Simulation summary

Compound & Space group & System & experiment & Theory & Calculated bandgap energy [eV] \\
\hline
Li3BaSr2P3 & R32 & - & - & GGA-PBEsol & 0.84 \\
trigonal Au$_2$MgSrZn$_2$ & P-3m1 & - & - & HSE12 & 0.00 \\
monoclinic As$_4$CsMg$_3$RbSi & P2 & +4.5% shear strain between [010] and [100] & - & r2SCAN meta-GGA & 1.44 \\
orthorhombic hafnia & Pca2$_1$ & -3% uniaxial strain along [010], other dimensions held & unstrained HfO2 (phase not stated): band gap 5.8 eV (approximate value) & vdW-DF & 4.33 \\
monoclinic CaFMgO$_4$P & C2/c & - & - & HSE06 hybrid DFT & 7.62 \\
trigonal BGaP$_2$ & P3m1 & +3% biaxial strain in the (0001) plane & - & HSE12s & 0.95 \\
tetragonal AlPtZn$_2$ & P4/mmm & - & - & GGA-PBEsol & 0.00 \\
scheelite-type scandium vanadate & - & -0.75% biaxial strain in the (001) plane & unstrained ScVO4 (I41/amd): optical gap 3.49 eV (77 K, lowest band of the luminescence excitation spectrum) & HSE06 hybrid DFT & 4.00 \\
orthorhombic AuIn$_4$Sb$_5$ & Imm2 & on the lattice of In4GaSb5 & - & HSE12s & 0.00 \\
monoclinic AsIn$_6$P$_2$Sb$_3$ & C2/m & - & - & HISS & 0.00 \\
AsNO & P32 & on the lattice of PNO & - & HSE06 hybrid DFT & 4.39 \\
hexagonal PdZn$_5$ & P-62m & - & - & HSE03 & 0.00 \\